Calculations on CsRbCuSb (Ama2) with r²SCAN+rVV10 yield a V/N of 37.3 Å³/atom.
With r²SCAN, we obtain for hexagonal ε-NbN a V/N of 10.8 Å³/atom. When NbN (Fm-3m) is measured, the volume is 10.52 Å³/atom (diffraction).
With r²SCAN+D4, we obtain for NO3Cl (P212121) a V/N of 15.8 Å³/atom.
Calculations on Pb2YF7 (P1) with r²SCANh yield a V/N of 14.4 Å³/atom.
Calculations on α-ThSi2-type LaSi2 (without spin polarization) with r²SCAN yield a V/N of 21.9 Å³/atom.
With r²SCAN, we obtain for Li3BiS3 (R-3) a V/N of 20.4 Å³/atom.
Calculations on AgNbO3 (R3) with r²SCAN yield a V/N of 12.3 Å³/atom. In experiments on AgNbO3 (Pbcm), the volume is 12.15 Å³/atom (292 K, diffraction).
With PBE, we obtain for CaFe3Ti4O12 (Im-3) a V/N of 10.6 Å³/atom.
Calculations on Mg2CrAsSe (P4/nmm) with r²SCAN+rVV10 yield a V/N of 18.7 Å³/atom.
Calculations on K4Li2HgS4 (C2/m) with r²SCAN+rVV10 yield a V/N of 26.2 Å³/atom.
Calculations on Li2LuScTe4 (P-3m1) with r²SCAN+rVV10 yield a V/N of 26.3 Å³/atom.
With r²SCAN, we obtain for CoO(OH) (Pnnm) a V/N of 7.6 Å³/atom. Experiment gives CoO(OH) (P63/mmc) a volume of 7.77 Å³/atom (diffraction).